LDA predicts that SiC in R-3m has a theoretical Eg^dir of 1.757 eV. In experiments on SiC (3C, F-43m), the smallest direct gap is 6.0 eV (298 K). BLYP gives the (001) surface of wilkmanite (Ni3Se4) in C2/m (5.3 Å film) an electron work function of 4.9 eV. r2SCAN gives the hafnium molybdenum nitride HfMoN2 in #187 a N(E) within ~0.4 eV of EF of 0.259 states/eV per atom. PBE predicts that a (010)-oriented film of strontium calcium hydride SrCaH4 (thickness t ≈ 14 Å (ordered-cell indices)) has an ionization energy of 3.8 eV. MACE-MPA-0 (machine-learned potential) gives the calcium magnesium oxide CaMgO4 in #14 a K0 of 111 GPa. PBEsol gives AlBN2 in #8 an a of 11.27 Å, a length of lattice vector b of 2.667 Å, a lattice parameter c of 4.900 Å, a ρ of 3.161 g cm⁻³, a nearest-neighbor distance averaged over all atoms of 1.587 Å and a cell angle beta (conventional cell) of 110.1 degrees. LDA gives a (11-20)-oriented surface of Au-Cu-Sn compound AuCuSn2 in #149 (film thickness 7.3 Å) a N(E) within ~0.2 eV of EF of 0.529 states/eV per atom. AM05 gives VHfZrNbO8 in #82 (remark: doubtful: it includes the strain energy of another functional's geometry) a ΔE_mix vs. I-4 VHf2NbO8 and I-4 VZr2NbO8 of 0.427 meV per atom. PBEsol+D3(BJ) gives the (100) surface of GeSiO4 in C2/m (4.4 Å film) an electron work function of 6.2 eV. GLLB-SC gives Sb4Se3Te3 in #6 a hole conductivity effective mass (directional harmonic mean) of 0.084 mₑ. LDA gives a (100)-oriented surface of Ta-Ni-Al compound TaNiAl2 in #119 (film thickness 5.6 Å) a N(E) within ~0.2 eV of EF of 0.710 states/eV per atom. HSE06 predicts that Ge5Si in #164 has a theoretical largest Eg near the Fermi energy of 0.638 eV and a theoretical E_gap (HOMO-LUMO) of 0.638 eV. r2SCAN+rVV10 gives a CdHg2SeTe2(11-20) slab in #156 (film thickness 4.6 Å) an ionization energy of 5.4 eV. PBE predicts that Ag replacing Cd in CdP2 (cadmium diphosphide) in #98 (with 25% silver) has a theoretical largest Eg near the Fermi energy of 0.599 eV and a theoretical E_gap (HOMO-LUMO) of 0.000 eV. Measurements on undoped CdP2 (P43212) find a band gap of 2.06 eV (single crystal, 300 K). HSE06 gives a (11-20)-oriented surface of lead tin selenide Pb2SnSe3 in #164 (film thickness 4.3 Å) a theoretical band gap of 1.8 eV. As measured, Pb2SnSe3 (alloy, Fm-3m) has a band gap of 0.1 eV (film, doped, 2 K, infrared Landau-level magneto-spectroscopy). PET-OMat-S (machine-learned potential) predicts that Cd3Zn3Se3Te2S in #8 has a Voigt–Reuss–Hill shear modulus of 19.48 GPa, a modulus of elasticity (Hill average) of 51.22 GPa, an ω_max(Γ) of the simulation cell of 252.2 cm^-1 and a ΔE_mix vs. R3m CdZnSeTe and R3m CdZnSeS of -2.468 meV per atom. PBE predicts that a (11-20)-oriented surface of cadmium manganese telluride Cd2Mn3Te5 in #160 (film thickness 6.8 Å) (remark: not the ground state) has an electron work function of 4.7 eV. HSE06 predicts that the (001) surface of HfTiO4 in P2/c (10.1 Å film) has a theoretical Eg^dir of 3.812 eV. HSE06@PBE predicts that an α-cristobalite-like carbon dioxide(100) slab in #92 (film thickness 4.0 Å) has a theoretical band gap of 6.9 eV. PBEsol gives a (010)-oriented surface of magnesium cadmium zinc oxide MgCdZnO3 in #8 (film thickness 6.6 Å) an ionization energy of 5.7 eV. HSE06@PBE gives a sheet of Ge2SSe in P21/m (2 layers) an electron affinity of 3.3 eV. SevenNet-0 (machine-learned potential) gives Zn4TeSe3 in #215 a K0 of 54 GPa. PBEsol predicts that the tungsten chromium molybdenum oxide W2CrMoO12 in #25 has a formation energy of -1.9 eV atom⁻¹. PBEsol predicts that a Tl3AsSe2S(010) slab in #8 (film thickness 14.4 Å) has a surface energy of 0.3 J m-2. PBE+D3(BJ) predicts that a neutral Se monovacancy (site 1 of 4) in MoSSe in #156 (36-atom simulation cell, with respect to the elemental phases) has a formation energy E_f of 2.8 eV. r2SCAN gives TiBiAlRuO6 in #146 (remark: doubtful: it includes the strain energy of another functional's geometry) a formation energy of -2.2 eV atom⁻¹. AM05 gives a sheet of CdTiCl6 an ionization energy of 7.7 eV. PBE predicts that Mo4FeCoB4 in P4/m has a formation energy of -0.4 eV atom⁻¹. PBE0 predicts that a neutral Pb vacancy in ScPb2TaO6 in Amm2 (30-atom cell) has a theoretical E_gap (HOMO-LUMO) of 2.223 eV. r2SCAN gives FeB-type titanium monosilicide in #62 an a of 6.511 Å, a length of lattice vector b of 3.633 Å, a lattice parameter c of 4.991 Å, a ρ of 4.273 g cm⁻³, a nearest-neighbor distance averaged over all atoms of 2.477 Å and a shortest interatomic contact of 2.390 Å. In experiments on TiSi (Pnma), a = 6.55, b = 3.64, c = 4.99 Å (published cell of synthetic TiSi, on the paper's own axes) and the density is 4.21 g/cm³ (X-ray). rev-vdW-DF2 gives In substituting for Ge in orthorhombic GeS in Pnma (6.25% In) an a of 10.54 Å, a length of lattice vector b of 3.672 Å, a lattice parameter c of 4.344 Å, an avg. dopant–NN distance (3 neighbors) of 2.670 Å and an atomic volume change ΔΩ/Ω0 of 0.404 %. optB88-vdW predicts that an isolated sheet of SnSSe in #10 (3 layers thick) has an electron affinity of 5.6 eV.